Simulation summary

1. AsK₂SbSn₂ [No. 156], -1% uniaxial strain along [1-100]: DFT-PBE average volume per atom 35.2 Å3/atom
2. B1 zirconium nitride: DFT-PBEsol average volume per atom 11.8 Å3/atom [lab value: volume = 11.99 Å³/atom (diffraction)]
3. SeSnTe [No. 186]: PBE+D3(BJ) average volume per atom 27.4 Å3/atom
4. HgMn₄Pb [No. 187], -2.4% biaxial strain in the (10-10) plane: DFT-PBEsol average volume per atom 15.8 Å3/atom
5. Ta2VAl9 [Fmmm]: DFT-PBEsol average volume per atom 15.4 Å3/atom
6. cadmium silicon phosphide (CdSiP₂) [No. 160]: PET-MAD-S 1.6 (machine-learned potential) average volume per atom 22.0 Å3/atom
7. CdSSeZn [No. 156], at 1 GPa: DFT-PBE average volume per atom 24.4 Å3/atom
8. Mg₃O₄Zn [No. 47]: MACE-MPA-0 (machine-learned potential) average volume per atom 9.8 Å3/atom
9. As₃Ga₃In₂N₂ [No. 44], -0.5% uniaxial strain along [100]: PET-MAD-S 1.6 (machine-learned potential) average volume per atom 19.4 Å3/atom
10. titanium nitride (TiN) [No. 194]: PET-OMAD-S (machine-learned potential) average volume per atom 9.2 Å3/atom [lab value: TiN (Fm-3m): volume = 9.49 Å³/atom (diffraction)]
11. GeNbSiTi [No. 25], -2% biaxial strain in the (001) plane: DFT-PBEsol average volume per atom 15.1 Å3/atom
12. SeTeZn₂ [No. 156], at 4 GPa: Stillinger-Weber (force field) average volume per atom 24.5 Å3/atom
13. SbGaSe2Te [P3m1]: r2SCAN+D3(BJ) average volume per atom 26.1 Å3/atom
14. SiGe [I-4m2]: PET-OMAD-S (machine-learned potential) average volume per atom 16.6 Å3/atom
15. Hf2Ti3N5 [C2/m], +1% biaxial strain in the (001) plane: DFT-PBEsol average volume per atom 10.4 Å3/atom
16. Cu₃Pt [No. 221]: revPBE average volume per atom 13.2 Å3/atom